Calculated properties

Compound & Space group & Case & Functional & Remark & Result & measured \\
\hline
LiBSiO$_4$ & I$\bar{4}$ & at 5 GPa & PET-OMat-S (machine-learned potential) & - & κ$_l$,avg (300 K) 29.23 W/(m K); κ$_{ph}$(300 K) perpendicular to the c axis 29.43 W/(m K); c-axis phonon thermal conductivity κ$_{ph}$ at T = 300 K 28.82 W/(m K); directionally averaged lattice thermal conductivity at 300 K without isotope scattering 29.92 W/(m K) & - \\
Ca2PI & R-3m & at 8 GPa & PET-OMat-S (machine-learned potential) & - & κ$_l$,avg (300 K) 7.040 W/(m K); κ$_{ph}$(300 K) perpendicular to the c axis 7.314 W/(m K); c-axis phonon thermal conductivity κ$_{ph}$ at T = 300 K 6.493 W/(m K); directionally averaged lattice thermal conductivity at 300 K without isotope scattering 7.070 W/(m K) & - \\
ordered In$_{0.5}$Al$_{0.5}$N & R3m & biaxial ε$_∥$ = -0.8%, (0001) plane & PET-OMAD-S (machine-learned potential) & - & κ$_l$,avg (300 K) 79.78 W/(m K); κ$_{ph}$(300 K) perpendicular to the c axis 87.87 W/(m K); c-axis phonon thermal conductivity κ$_{ph}$ at T = 300 K 63.58 W/(m K); directionally averaged lattice thermal conductivity at 300 K without isotope scattering 80.56 W/(m K) & - \\
ordered BeTe$_{0.25}$Se$_{0.75}$ & P$\bar{4}$3m & - & PET-OMAD-S+D3(BJ) (machine-learned potential) & - & κ$_l$,avg (300 K) 62.77 W/(m K); directionally averaged lattice thermal conductivity at 300 K without isotope scattering 95.51 W/(m K) & - \\
ZnSe & - & biaxial ε$_∥$ = -0.75%, (001) plane & GGA-PBEsol & - & κ$_l$,avg (300 K) 19.51 W/(m K); κ$_{ph}$(300 K) perpendicular to the c axis 19.55 W/(m K); c-axis phonon thermal conductivity κ$_{ph}$ at T = 300 K 19.43 W/(m K); directionally averaged lattice thermal conductivity at 300 K without isotope scattering 20.54 W/(m K) & unstrained ZnSe (F-43m): thermal conductivity 18 W/(m K) (polycrystal, CVD), thermal conductivity 0.19 W/(cm K) (298 K); unstrained ZnSe (sphalerite, F-43m): thermal conductivity 19 W/(m K) \\
6H-SiC & - & initial structure: P63mc, variant 1 & PET-OMAD-S (machine-learned potential) & doubtful: the k-mesh, or the interpolation on it, may be too coarse & κ$_l$,avg (300 K) 364.3 W/(m K); c-axis phonon thermal conductivity κ$_{ph}$ at T = 300 K 281.0 W/(m K); directionally averaged lattice thermal conductivity at 300 K without isotope scattering 410.1 W/(m K) & thermal conductivity 4.9 W/(cm K) (6H, 293 K, doping 1e17 cm-3), thermal conductivity 273 W/(m K) (6H, single crystal, along c, 300 K, semi-insulating) \\
CaMg$_2$Sb$_2$ & P$\bar{3}$m1 & at 2 GPa & PET-OMAD-S (machine-learned potential) & - & κ$_l$,avg (300 K) 6.013 W/(m K); κ$_{ph}$(300 K) perpendicular to the c axis 5.876 W/(m K); c-axis phonon thermal conductivity κ$_{ph}$ at T = 300 K 6.285 W/(m K); directionally averaged lattice thermal conductivity at 300 K without isotope scattering 6.084 W/(m K) & CaMg2Sb2 (P-3m1) at ambient pressure: thermal conductivity 4.55 W/(m K) (polycrystal, 295 K, laser flash) \\
hexagonal diamond Si & - & at 4 GPa & GGA-PBEsol & doubtful & κ$_l$,avg (300 K) 89.19 W/(m K); κ$_{ph}$(300 K) perpendicular to the c axis 95.70 W/(m K); c-axis phonon thermal conductivity κ$_{ph}$ at T = 300 K 76.17 W/(m K); directionally averaged lattice thermal conductivity at 300 K without isotope scattering 93.87 W/(m K) & Si (Fd-3m) at ambient pressure: thermal conductivity 150 W/(m K) (bulk); Si (diamond, Fd-3m) at ambient pressure: thermal conductivity 148 W/(m K), thermal conductivity 1.5 W/(cm K) \\
cubic BP & - & - & GGA-PBEsol & - & κ$_l$,avg (300 K) 504.7 W/(m K); directionally averaged lattice thermal conductivity at 300 K without isotope scattering 564.8 W/(m K) & thermal conductivity 350 W/(m K) (300 K) \\
chalcopyrite NaPN$_2$ & - & - & PET-OMAD-S (machine-learned potential) & - & κ$_l$,avg (300 K) 15.32 W/(m K); κ$_{ph}$(300 K) perpendicular to the c axis 16.82 W/(m K); c-axis phonon thermal conductivity κ$_{ph}$ at T = 300 K 12.32 W/(m K); directionally averaged lattice thermal conductivity at 300 K without isotope scattering 15.33 W/(m K) & - \\
calcite-type ScBO$_3$ & R$\bar{3}$c & at 3 GPa & PET-MAD-S 1.6 (machine-learned potential) & - & κ$_l$,avg (300 K) 17.09 W/(m K); κ$_{ph}$(300 K) perpendicular to the c axis 16.79 W/(m K); c-axis phonon thermal conductivity κ$_{ph}$ at T = 300 K 17.68 W/(m K); directionally averaged lattice thermal conductivity at 300 K without isotope scattering 17.24 W/(m K) & ScBO3 (R-3c) at ambient pressure: thermal conductivity 23 W/(m K) (along c, 300 K, absolute steady-state longitudinal heat flow) \\
CaAl2Si2-type BaCd$_2$As$_2$ & - & - & PET-MAD-S 1.6 (machine-learned potential) & - & κ$_l$,avg (300 K) 3.066 W/(m K); κ$_{ph}$(300 K) perpendicular to the c axis 3.397 W/(m K); c-axis phonon thermal conductivity κ$_{ph}$ at T = 300 K 2.404 W/(m K); directionally averaged lattice thermal conductivity at 300 K without isotope scattering 3.089 W/(m K) & thermal conductivity 2.83 W/(m K) (polycrystal, 295 K, laser flash), thermal conductivity 2.8 W/(m K) (polycrystal, 300 K, less the electrons' part) \\
AlAs & - & - & PET-OMat-S+D3(BJ) (machine-learned potential) & - & κ$_l$,avg (300 K) 76.17 W/(m K); directionally averaged lattice thermal conductivity at 300 K without isotope scattering 76.17 W/(m K) & thermal conductivity 84 W/(m K) (bulk, approximate value) \\
Ba2ZnWO6 & Fm-3m & at 8 GPa & PET-OMat-S (machine-learned potential) & - & κ$_l$,avg (300 K) 5.522 W/(m K); directionally averaged lattice thermal conductivity at 300 K without isotope scattering 5.577 W/(m K) & - \\
In3BP4 & P-43m & - & PET-OMAD-S (machine-learned potential) & doubtful & κ$_l$,avg (300 K) 23.00 W/(m K); directionally averaged lattice thermal conductivity at 300 K without isotope scattering 23.12 W/(m K) & - \\
löllingite (FeAs$_2$) & - & - & PET-OMAD-S (machine-learned potential) & - & κ$_l$,avg (300 K) 32.83 W/(m K); directionally averaged lattice thermal conductivity at 300 K without isotope scattering 32.99 W/(m K) & - \\